1. trigonal diyttrium triselenide (P-3m1, #164): LDA (remark: without LO-TO splitting) highest phonon wavenumber at q = 0 (without LO–TO splitting) 213 cm-1
2. orthorhombic ScIr2RhB2 (Cmmm, #65): HSE06 (remark: without LO-TO splitting) highest phonon wavenumber at q = 0 (without LO–TO splitting) 688 cm-1
3. CdI2-type vanadium(IV) telluride, +6.75% shear strain between [1-100] and [11-20]: rVV10 (remark: without LO-TO splitting) highest phonon wavenumber at q = 0 (without LO–TO splitting) 249 cm-1
4. tetragonal CaPtN (P4_2/mmc, #131), +4.5% biaxial strain in the (110) plane: PET-MAD-S 1.6 (machine-learned potential) (remark: without LO-TO splitting) highest phonon wavenumber at q = 0 (without LO–TO splitting) 864 cm-1
5. tetragonal ordered Mg0.8Zn0.2S (I-4m2, #119): r2SCAN (remark: without LO-TO splitting) highest phonon wavenumber at q = 0 (without LO–TO splitting) 424 cm-1
6. RhNiCu (P4mm): PBEsol (remark: without LO-TO splitting) highest phonon wavenumber at q = 0 (without LO–TO splitting) 280 cm-1
7. cubic Gd3ScO (Pm-3m, #221), -2.4% biaxial strain in the (001) plane: MACE-MPA-0 (machine-learned potential) (remark: not the ground state; without LO-TO splitting) highest phonon wavenumber at q = 0 (without LO–TO splitting) 345 cm-1
8. rhombohedral Na2MnSnBr6 (R3, #146): HSE06 (remark: without LO-TO splitting) highest phonon wavenumber at q = 0 (without LO–TO splitting) 162 cm-1
9. orthorhombic ordered Mg0.75Zn0.25O (Pmmm, #47), -1.2% biaxial strain in the (001) plane: PBEsol (remark: without LO-TO splitting) highest phonon wavenumber at q = 0 (without LO–TO splitting) 571 cm-1
10. In4GaN2Sb3 (R3m): PET-OMat-S (machine-learned potential) (remark: without LO-TO splitting) highest phonon wavenumber at q = 0 (without LO–TO splitting) 514 cm-1
11. tetragonal Mg3RhAg2 (P4/mmm, #123): LDA (remark: without LO-TO splitting) highest phonon wavenumber at q = 0 (without LO–TO splitting) 316 cm-1
12. rhombohedral CsBa2TlI6 (R3, #146): PET-MAD-S 1.6 (machine-learned potential) (remark: without LO-TO splitting) highest phonon wavenumber at q = 0 (without LO–TO splitting) 104 cm-1
13. orthorhombic hafnium(IV) silicate (Pnc2, #30), on the lattice of SiGeO4: r2SCAN (remark: without LO-TO splitting) highest phonon wavenumber at q = 0 (without LO–TO splitting) 1124 cm-1 [observed: unstrained HfSiO4 (I41/amd): highest zone-centre phonon 1018 cm⁻¹ (Raman spectroscopy)]
14. wurtzite cadmium(II) selenide, -2% biaxial strain in the (10-10) plane: PBEsol (remark: without LO-TO splitting) highest phonon wavenumber at q = 0 (without LO–TO splitting) 191 cm-1
15. wurtz-stannite CdCu2SiS4, on the lattice of MnCu2SiS4: HSE06 (remark: without LO-TO splitting) highest phonon wavenumber at q = 0 (without LO–TO splitting) 547 cm-1
16. LaRu2In2C (P4/mmm): HSE06 (remark: without LO-TO splitting) highest phonon wavenumber at q = 0 (without LO–TO splitting) 376 cm-1
17. hexagonal LiCuZn2 (P6_3/mmc, #194): PBEsol (remark: without LO-TO splitting) highest phonon wavenumber at q = 0 (without LO–TO splitting) 396 cm-1
18. Mo2SiGe (Amm2): PET-OMAD-S (machine-learned potential) (remark: without LO-TO splitting) highest phonon wavenumber at q = 0 (without LO–TO splitting) 398 cm-1
19. orthorhombic Hf2PtAl3 (Cmmm, #65), on the lattice of Ti2PtAl3: PET-OMat-S (machine-learned potential) (remark: without LO-TO splitting) highest phonon wavenumber at q = 0 (without LO–TO splitting) 369 cm-1
20. monoclinic BiTe2 (C2/m, #12): PET-OMAD-S+D3(BJ) (machine-learned potential) (remark: without LO-TO splitting) highest phonon wavenumber at q = 0 (without LO–TO splitting) 171 cm-1
21. hexagonal SnCdSe2 (P6_3mc, #186): rev-vdW-DF2 (remark: without LO-TO splitting) highest phonon wavenumber at q = 0 (without LO–TO splitting) 197 cm-1
22. Pb2HgSe2Te (P-3m1): PBEsol (remark: without LO-TO splitting) highest phonon wavenumber at q = 0 (without LO–TO splitting) 135 cm-1
23. hexagonal Zr3Ti3Ge2As (P-62m, #189), -1% biaxial strain in the (0001) plane: PET-MAD-S 1.6 (machine-learned potential) (remark: without LO-TO splitting) highest phonon wavenumber at q = 0 (without LO–TO splitting) 289 cm-1
24. orthorhombic Ca4NAsTe (Cmcm, #63): r2SCAN (remark: without LO-TO splitting) highest phonon wavenumber at q = 0 (without LO–TO splitting) 490 cm-1